[r2SCAN] L21 GaCo2Hf, -3% uniaxial strain along [111]: DOS within ~0.2 eV of EF = 0.323 states/eV per atom, mean Fermi velocity ⟨vF⟩ = 4.443 10⁵ m/s, spin polarization ratio near the Fermi energy = 79.93 %, maximum atom-resolved spin moment = 0.754 μ_B, strain energy = 10.98 meV per atom, σ (uniaxial, tension positive) = -9.166 GPa
[PBEsol] TiPtAg (space group I4mm): DOS within ~0.2 eV of EF = 0.523 states/eV per atom, mean Fermi velocity ⟨vF⟩ = 3.430 10⁵ m/s, arithmetic mean of the Voigt and Reuss shear moduli = 54.18 GPa, Hill Young's modulus EH = 147.1 GPa, stiffness matrix element C11 = 214.0 GPa, stiffness matrix element C12 = 192.5 GPa
[SOGGA] Nb4TiTaSi4 (space group P4/m): DOS within ~0.2 eV of EF = 0.553 states/eV per atom
[vdW-DF-C09] germanium(IV) selenide (space group P42/mnm): DOS within ~0.2 eV of EF = 0.555 states/eV per atom
[PBEsol+SOC] TaW2NbP4 (space group P-6m2): DOS within ~0.2 eV of EF = 0.439 states/eV per atom
[PBEsol] PdPtLa2P2 (space group P-6m2), -2% biaxial strain in the (0001) plane: DOS within ~0.2 eV of EF = 0.469 states/eV per atom, mean biaxial stress (tension positive) = -5.033 GPa
[HSE03] ZnGaZr4C2 (space group P-6m2): DOS within ~0.2 eV of EF = 0.511 states/eV per atom
[LDA] ZrHfB4 (space group Pmmm): DOS within ~0.2 eV of EF = 0.091 states/eV per atom
[r2SCAN-L] AlCuTi (space group P4/nmm): DOS within ~0.2 eV of EF = 0.640 states/eV per atom
[LDA] CuNi2Al3 (space group P4/mmm): DOS within ~0.2 eV of EF = 0.314 states/eV per atom
[HSE06] GaAl2As3 (space group Immm): DOS within ~0.2 eV of EF = 0.405 states/eV per atom
[PBEsol] CsCl-type iron monosilicide, +3% biaxial strain in the (001) plane, other dimensions held (remark: doubtful): DOS within ~0.2 eV of EF = 0.380 states/eV per atom, mean Fermi velocity ⟨vF⟩ = 1.749 10⁵ m/s
[vdW-DF-cx] Ta2Ag (space group P4/nmm), on the lattice of Ta2Pd: DOS within ~0.2 eV of EF = 0.628 states/eV per atom
[N12] Zn5Ta (space group P-62m), on the lattice of TaAu5: DOS within ~0.2 eV of EF = 0.820 states/eV per atom
[r2SCAN] Ga2AgZr (space group P4/mmm), at 3 GPa: DOS within ~0.2 eV of EF = 0.325 states/eV per atom, mean Fermi velocity ⟨vF⟩ = 6.861 10⁵ m/s
[AM05] Sc5SbP4 (space group Immm): DOS within ~0.2 eV of EF = 0.173 states/eV per atom
[rev-vdW-DF2] Sn5Ge2Si3 (space group Imm2): DOS within ~0.2 eV of EF = 0.117 states/eV per atom
[vdW-DF-C09] barium metaantimonate (space group P4/mmm): DOS within ~0.2 eV of EF = 0.336 states/eV per atom
[LDA] CrV3Ta2 (space group R-3m): DOS within ~0.2 eV of EF = 0.721 states/eV per atom
[MS1] SnCo2Sc (space group Fm-3m), -1.5% biaxial strain in the (001) plane: DOS within ~0.2 eV of EF = 0.623 states/eV per atom, mean Fermi velocity ⟨vF⟩ = 3.347 10⁵ m/s, spin polarization ratio near the Fermi energy = -15.88 %, maximum atom-resolved spin moment = 0.916 μ_B, strain energy = 3.483 meV per atom, mean biaxial stress (tension positive) = -2.923 GPa; vs lab value: unstrained SnCo2Sc (Fm-3m): ordered moment = 0.55 μB (for Co, magnetization at 5 K)
[HSE06] CuRu4Ti3 (space group R-3m): DOS within ~0.2 eV of EF = 0.410 states/eV per atom
[HSE06] ZnCuLaMg (space group F-43m): DOS within ~0.2 eV of EF = 0.405 states/eV per atom, mean Fermi velocity ⟨vF⟩ = 4.934 10⁵ m/s
[HSE06] VPtS3Te (space group P3m1): DOS within ~0.2 eV of EF = 0.152 states/eV per atom, spin polarization ratio near the Fermi energy = 49.47 %, maximum atom-resolved spin moment = 1.657 μ_B
[HSE06] AuCuPt2 (space group I4/mmm): DOS within ~0.2 eV of EF = 0.449 states/eV per atom, mean Fermi velocity ⟨vF⟩ = 6.341 10⁵ m/s